Simulation summary

According to DFT (PBEsol), Nb (at 12 GPa) has an electronic density of states near the Fermi level (within about 0.2 eV) of 1.404 states/eV per atom, an avg. Fermi velocity vF of 5.989 10⁵ m/s, an intraband plasma frequency ωp (isotropic average) of 9.943 eV and a directionally averaged resistivity–mean free path product of 3.662 10⁻¹⁶ Ω m². When Nb (Im-3m) at ambient pressure is measured, the plasma energy is 7.91 eV (from infrared Drude fit, optical) and the product of resistivity and mean free path is 3.7 10⁻¹⁶ Ω m² (the empirical constant of Goodman and Kuhn).